First-principles data

* CaAl₂S₄ in I422: MACE-MPA-0 (machine-learned potential) (remark: without LO-TO splitting) highest zone-center phonon frequency 497 cm⁻¹
* GaBr₂I in P6₃/mmc: r2SCAN (remark: doubtful: it relaxed to a cell whose proportions differ from the given one's by over 8%) hole mass (harmonic mean over directions) 1.084 m_e, elastic constant C11 9.67 GPa, elastic constant C12 7.48 GPa, elastic constant C13 16.95 GPa, elastic constant C33 46.34 GPa
* Nb₂PdSe₄ in C2/m: PET-MAD-S 1.6 (machine-learned potential) volume 20.1 Å³ per atom
* SrMgCoGa₂ in P4/mmm, spin polarization neglected: PBEsol lattice constant a 4.602 Å, lattice constant c 4.768 Å, density 5.102 g/cm³, mean distance to the nearest neighbour 2.508 Å
* MoNiAg2Al6 in Amm2: r2SCAN longest distance from Al to its first shell of neighbours 3.166 Å
* Rh₂CoBi in I4/mmm, 120° spiral spin structure: r2SCAN net magnetic moment 0.00 μB per atom
* C₂₈H₁₄O₆ in P2₁/c, under 4 GPa: r²SCAN+D3(BJ) mean electron effective mass 1.81 electron masses
* cinnabar-type HgSe in P3221, at 0.5 GPa: PET-MAD-S 1.6+D3(BJ) (machine-learned potential) volume 26.2 Å³ per atom [experimental value: HgSe (F-43m) at ambient pressure: volume = 28.15 Å³/atom (diffraction)]
* SrMg₂Ni in Cmcm: PET-OMat-S (machine-learned potential) bulk modulus 34 GPa
* CsCoS₂ in R3m, in the unit cell of CsIrS₂: r2SCAN calculated smallest direct gap 1.170 eV
* Sr₃TiFe₂O₉ in P4/mmm: LDA density of states within about 0.4 eV of the Fermi level 0.211 states/eV per atom, spin polarisation near the Fermi level -27.03 %, largest spin moment on one atom 2.733 μB
* KFeO₃ in Pm3̄m: LAK density of states within about 0.2 eV of the Fermi level 0.362 states/eV per atom, spin polarisation near the Fermi level -53.36 %, largest spin moment on one atom 3.199 μB
* Li3CeSb2 in P-3m1, +3.6% shear strain between [11-20] and [1-100]: r2SCAN net magnetic moment 0.17 μB per atom
* MgY₂O₄ in Cmce: LAK (remark: doubtful) hole mass (harmonic mean over directions) 1.769 m_e
* LaNiO6Br in P312: HISS (remark: not the ground state) mean electron effective mass 0.91 electron masses
* VPd₅Si in P4/mmm: PET-OMat-S (machine-learned potential) bulk modulus 171 GPa
* ZnS in Cmc2₁, in the unit cell of MnS: PBEsol mean distance to the nearest neighbour 2.316 Å, mean distance from the Zn site to its 4 nearest neighbours 2.326 Å
* Cs₄Sr₂Cl₄IBr₃ in Amm2: DD-RSH-CAM onset of strong absorption (10 per μm) 7.912 eV, refractive index at 193 nm 1.784
* anatase (TiO₂), sheared by +0.75% between the [001] and [110] axes: PBEsol energy relative to the unstrained cell 0.093 meV/atom, shear stress 0.341 GPa
* BaCu₃O₄ in Cmmm: r2SCAN (remark: doubtful) net magnetic moment 0.12 μB per atom
* TaNb₂ in Fd3̄m: r2SCAN density of states within about 0.2 eV of the Fermi level 0.705 states/eV per atom
* CoCu₂ in P3̄m1: r2SCAN density of states within about 0.2 eV of the Fermi level 0.544 states/eV per atom, mean Fermi velocity 5.332 10⁵ m/s, spin polarisation near the Fermi level -49.47 %, largest spin moment on one atom 1.871 μB
* CsBiTe2 in R3m: LDA formation energy -0.63 eV per atom
* Fe₄IrNiGe₂ in P4̄m2: rVV10 (remark: doubtful: it includes the strain energy of another functional's geometry) formation energy -0.01 eV per atom
* Ru₂PdNiSiGe₃ in P1, P1-ordered, unlike-pair fraction 17%: HSE06 (remark: doubtful: it includes the strain energy of another functional's geometry) energy relative to the Cm order -6.611 meV/atom
* VWB₄ in Pmmm: PET-MAD-S 1.6 (machine-learned potential) shear modulus (Hill average) 175.4 GPa, Young's modulus (Hill average) 427.3 GPa, Poisson's ratio (Hill average) 0.218, longitudinal speed of sound in a polycrystal 7.208 km/s, transverse speed of sound in a polycrystal 4.329 km/s, elastic Debye temperature 706.4 K
* HfNi₆Ge₆ in P6/mmm, biaxial ε_∥ = +0.75%, (0001) plane: PBEsol volume 13.2 Å³ per atom
* Ti₃GaC in Pm3̄m, biaxial ε_∥ = -1.5%, (001) plane: vdW-DF volume 14.6 Å³ per atom
* GaB₃N₂P₂, two-dimensional crystal, uniaxial strain ε_yy = -2%, y in-plane and ⊥ shortest lattice vector: HSEsol (remark: doubtful: the cell may not be fully relaxed) ionization potential 5.88 eV
* TiPtS4 in P-3m1: rev-vdW-DF2 volume 18.9 Å³ per atom
* SnHgZn₂S₄ in I4̄2m, biaxial ε_∥ = -1%, (001) plane: WC hole mass (harmonic mean over directions) 1.341 m_e
* InGa₆As₅Bi₂ in Imm2: vdW-DF-cx calculated band gap 0.00 eV